Experimentally, unstrained Bi2S3 (Pnma) has a band gap of 1.3 eV (direct). With DFT-LDA, we obtain for rhombohedral Bi$_{2}$S$_{3}$ (space group #166) (+2% strain along the [11-20] axis, no transverse cell relaxation) a computed energy gap of 0.40 eV.
With PET-OMat-S (machine-learned potential), we obtain for monoclinic Si$_{5}$Ge$_{7}$ (space group #5) an incompressibility of 62 GPa.
With GGA-PBE, we obtain for SnSi3 (space group R3m) a density of 3.511 g/cm3, an average distance from each atom to its closest neighbor of 2.432 Å, a cell length a of 4.073 Å, a cell parameter along the c axis of 20.05 Å and a Sn-site bond length averaged over the 4 nearest neighbours of 2.567 Å.
Calculations on a sheet of InGaSe2 with GGA-PBEsol yield an average distance from each atom to its closest neighbor of 2.554 Å, a thickness t measured between outermost atomic centres of 5.093 Å, a cell length a of 3.863 Å and a Se-site bond length averaged over the 3 nearest neighbours of 2.555 Å.
Calculations on tetragonal MgTa$_{2}$O$_{6}$ (space group #136) (at p = 8 GPa) with GLLB-SC yield an average electron effective mass of 2.07 m_e.
When unstrained GaS (P63/mmc) is measured, the static permittivity is 8.63 (average over crystal directions). Calculations on β-GaS (uniaxial strain ε = -1.5% along [1-100]) with PBE+D3(BJ) yield a static dielectric constant ε$_{0}$ of 8.8.
Calculations on TiCoNiSi6 (space group I4mm) (at 6 GPa) with MACE-MPA-0 (machine-learned potential) yield a V/N of 13.8 Å³/atom.
Calculations on hexagonal MoP (+2.4% (0001) biaxial strain) with rSCAN yield a density of states within about 0.2 eV of the Fermi energy of 0.453 states/eV per atom, an average Fermi velocity of 5.504 10⁵ m/s, an energy difference ΔE with respect to the unstrained lattice of 19.56 meV per atom and a mean in-plane stress σ$_{∥}$ (positive = tensile) of 8.683 GPa.
As measured, MgS (Fm-3m) has a volume of 17.61 Å³/atom (diffraction). With PET-MAD-S 1.6+D3(BJ) (machine-learned potential), we obtain for wurtzite MgS (space group P63mc) a V/N of 22.4 Å³/atom.
With GGA-PBEsol, we obtain for Sn9Si7 (space group Cm) a V/N of 27.8 Å³/atom.
With GGA-PBE, we obtain for CuPt-type Ga$_{2}$AsSb (at p = 3 GPa) a relative volume change of -4.952 %.
In the lab, ZrOs2 (P63/mmc) shows a volume of 16.57 Å³/atom (diffraction). Calculations on hexagonal ZrOs$_{2}$ (space group #194) with GGA-PBE yield a V/N of 16.9 Å³/atom.